DFT results

* RbBiCo2O6 (space group Cmcm), no spin: r2SCAN+rVV10 cell volume per atom 15 Å^3/atom
* cubic perovskite NaMgF₃: PBEsol cell volume per atom 12 Å^3/atom; vs expt.: NaMgF3 (Pnma): volume 11.17 Å³/atom (125 K, diffraction)
* trigonal Zn₂Ru₂O₇ (space group #162): r²SCAN cell volume per atom 15 Å^3/atom
* LiFeP2O7 (space group P21): r2SCAN+U cell volume per atom 12 Å^3/atom; vs expt.: volume 11.51 Å³/atom (diffraction)
* orthorhombic MoCoSi (space group #63): r²SCAN cell volume per atom 12 Å^3/atom
* tetragonal KZn₄As₃ (space group #123): r²SCAN cell volume per atom 22 Å^3/atom
* tetragonal Ti₂IrB₂ (space group #127): r²SCAN cell volume per atom 11 Å^3/atom
* Fe12NiN4 (space group Im-3): r²SCAN cell volume per atom 11 Å^3/atom